Computed values

| Formula | Space group | System | Functional | Remark | Result | observed |
|---|---|---|---|---|---|---|
| TbNiAl | #189 | - | DFT-r2SCAN | - | cell volume per atom 18.0 Å³ per atom | volume = 18.21 Å³/atom (diffraction) |
| Cu₂SnTe₃ | #6 | - | rev-vdW-DF2 | - | total magnetic moment per atom 0.00 μB/atom | - |
| BaInSn₄ | #191 | wavelength: 800, thickness: 10 | PBEsol, for the best-conducting or the mean polarisation | - | energy of the lowest-lying plasmon mode for the most conducting or the mean polarization 11.54 eV | - |
| ScPS4 | P-1 | - | r2SCAN+D4 | - | volumetric mass density 2.56 g cm⁻³; energy above the convex hull of competing phases -48 meV atom⁻¹ | - |
| LiHg₂ | #191 | - | PBEsol with the coupling to phonons | - | γ 5.75 mJ/(mol K²) | - |
| stannous fluoride | #129 | - | DFT-r2SCAN | - | computed Kane energy at the minimum direct band gap 8.11 eV | - |
| PtSnSe | #198 | - | DFT-r2SCAN | - | optical dielectric constant 21.84; lowest Γ-point optical vibrational wavenumber 84 cm^-1; frequency of the highest optical mode at the Γ point (LO–TO splitting included) 207 cm^-1 | - |
| LiSr₂AlSi₂ | #72 | - | DFT-r2SCAN | - | total magnetic moment per atom 0.00 μB/atom | - |
| BaSrS2 | R-3m | - | DFT-r2SCAN | - | cell volume per atom 30.3 Å³ per atom | - |
| β-tellurium monoiodide | - | - | r2SCAN+D4 | - | ΔH_f -0.09 eV/atom | TeI (α, P-1): formation enthalpy = -7.91 kJ/mol (298.15 K, e.m.f.) |
| TaCuGa | #63 | - | DFT-r2SCAN | - | root mean square Fermi velocity 3.28 10⁵ m/s | - |
| CaTiN₂ | #59 | - | a calculation of effective masses (r2SCAN on HSE06's structure, without spin-orbit coupling) | or more | m*_e along the heaviest axis 50 m₀ | - |
| NaBeBN₂ | #46 | - | DFT-r2SCAN | - | total magnetic moment per atom 0.00 μB/atom | - |
| LaAgSe₂ | #14 | - | DFT-r2SCAN | - | highest hole effective mass in any crystal direction 1.66 m₀; vertical energy spacing from the valence band edge to the next band below 0.20 eV; minimum interband spacing to the next-higher band over near-edge electron states 0.78 eV; minimum splitting between the top two valence bands near the VBM 0.11 eV | - |
| Li₆MgTiN₄ | #82 | - | DFT-r2SCAN | - | volumetric mass density 2.44 g cm⁻³; cohesive energy per atom 3.85 eV/atom | - |
| Zr5Os | C2/m | - | r2SCAN+rVV10 | - | ΔH_f -0.17 eV/atom | - |
| KYCdTe3 | R3m | - | DD-r2SCANH with spin-orbit coupling | - | offset of the lowest direct gap above the band gap computed with DD-r²SCANH 0.33 eV | - |
| YbGa₂ | #194 | - | DFT-r2SCAN | - | ΔH_f -0.67 eV/atom | - |
| KAgO | #139 | - | DFT-r2SCAN | - | volumetric mass density 4.11 g cm⁻³; energy above the convex hull of competing phases -58 meV atom⁻¹; cohesive energy per atom 3.07 eV/atom | KAgO (tetragonal, I-4): density = 4.01 g/cm³ (directly measured density) |
| KSrF₃ | #161 | - | DD-r2SCANH with spin-orbit coupling | - | offset of the lowest direct gap above the band gap computed with DD-r²SCANH 0.03 eV | - |
| cesium dibromochloride | #160 | - | an independent-particle absorption spectrum (r2SCAN+rVV10, shifted to HSE06's gap) | - | birefringence at 589 nm 1.066; computed absorption onset relative to the band gap 0.27 eV | - |
| Ti₄RhAg | #123 | - | DFT-r2SCAN | - | volumetric mass density 6.85 g cm⁻³; energy above the convex hull of competing phases 13 meV atom⁻¹; cohesive energy per atom 4.85 eV/atom; total density of states (TDOS) at E_F 0.54 per eV per atom | - |
| CaMgC₆P | #156 | - | DFT-r2SCAN | - | ΔH_f -0.30 eV/atom | - |
| NaTiO(PO₄) | #14 | - | DFT-r2SCAN | - | volumetric mass density 3.35 g cm⁻³; energy above the convex hull of competing phases -17 meV atom⁻¹; cohesive energy per atom 5.73 eV/atom | - |